Calculated properties

According to HSE06, body-centered tetragonal niobium dioxide [#88] has a calculated smallest valence-to-conduction band gap at the same k-point of 1.603 eV.
According to EV93, C5FeS5 [#15] has a calculated smallest valence-to-conduction band gap at the same k-point of 2.123 eV.
According to HSE06+D3(BJ), C10H4F3NO2S [#14] (under 6 GPa) has a calculated smallest valence-to-conduction band gap at the same k-point of 3.642 eV.
At the AM05 level, Cs2InSb [#11] (ε_[010] = +0.5%, uniaxial) shows a calculated smallest valence-to-conduction band gap at the same k-point of 0.361 eV.
According to r2SCAN+rVV10, mercuric chloride (HgCl2) [#166] has a calculated smallest valence-to-conduction band gap at the same k-point of 2.518 eV. Experimentally, HgCl2 (Pnma) has an optical gap of 4.45 eV (300 K, optical absorption edge).
At the evGW@r2SCAN level, SrCuSeF [#129] (same cell size and shape as SrCuSF) shows a calculated smallest valence-to-conduction band gap at the same k-point of 3.309 eV. When SrCuSeF (P4/nmm) is measured, the optical gap is 2.8 eV (at an unstated temperature, by optical transmission, on a film).
At the WC level, Sr2CaB6O12 [#148] shows a calculated smallest valence-to-conduction band gap at the same k-point of 5.460 eV.
According to r2SCAN0, CuAlSnSe4 [#82] has a calculated smallest valence-to-conduction band gap at the same k-point of 2.626 eV and a median of the energy distribution of optical transitions of 6.717 eV.
According to SCAN, Cs2Te3 [#36] (+2% strain along the [100] axis, no transverse cell relaxation) has a calculated smallest valence-to-conduction band gap at the same k-point of 0.838 eV.
According to r2SCANh, K2PbF2I4 [I4/mmm] has a calculated smallest valence-to-conduction band gap at the same k-point of 1.221 eV.
At the PBEsol level, Lu2ScAgO6 [P-1] shows a calculated smallest valence-to-conduction band gap at the same k-point of 1.122 eV.
At the HSE06 level, Li10SiP2Se12 [#105] (+1% strain along the [100] axis, no transverse cell relaxation) shows a calculated smallest valence-to-conduction band gap at the same k-point of 2.576 eV, a strain energy of 0.254 meV per atom and a uniaxial normal stress (compression negative) of 0.359 GPa.
At the HSE06 level, theta-alumina (shear strain of +2.25% between the [100] and [010] directions) shows a calculated smallest valence-to-conduction band gap at the same k-point of 6.882 eV, a hole effective mass (harmonic mean over directions) of 4.229 m₀, a strain energy of 1.934 meV per atom and a shear stress τ of 2.975 GPa. When unstrained Al2O3 (R-3c) is measured, the band gap is 8.8 eV.
At the PBEsol level, InAlB2N4 [#156] shows a calculated smallest valence-to-conduction band gap at the same k-point of 0.660 eV.
At the LDA level, scheelite-type SrZnF4 ((100) plane strained biaxially by +1.5%) shows a calculated smallest valence-to-conduction band gap at the same k-point of 4.972 eV.
According to PBEsol, strontium peroxide (SrO2) [#15] has a calculated smallest valence-to-conduction band gap at the same k-point of 3.229 eV.
According to evGW0@PBEsol, MgZn5S6 [#21] (ε_[001] = -3%, uniaxial) has a calculated smallest valence-to-conduction band gap at the same k-point of 3.686 eV and a median of the energy distribution of optical transitions of 7.862 eV.
According to HSE06, MgPb2I6 [#12] has a calculated smallest valence-to-conduction band gap at the same k-point of 3.486 eV.
According to GLLB-SC, MgGa2SnN4 [#25] (ε_[010] = -1.2%, uniaxial) has a calculated smallest valence-to-conduction band gap at the same k-point of 1.761 eV.
According to r2SCAN, Ba2ZrPdO6 [#225] has a calculated smallest valence-to-conduction band gap at the same k-point of 1.422 eV.
According to r2SCANh, Cu3AgCd2Si2Se8 [#5] has a calculated smallest valence-to-conduction band gap at the same k-point of 1.363 eV.
According to HSE06+D3, C2H6Hg [#14] (under 0.5 GPa) has a calculated smallest valence-to-conduction band gap at the same k-point of 5.242 eV.
According to PBEsol, Cd2Pb2SeTe3 [#42] has a calculated smallest valence-to-conduction band gap at the same k-point of 0.645 eV.
According to HSE06, zinc selenide (ZnSe) [#136] has a calculated smallest valence-to-conduction band gap at the same k-point of 2.561 eV. When ZnSe (zincblende, F-43m) is measured, the band gap is 2.7 eV (298 K).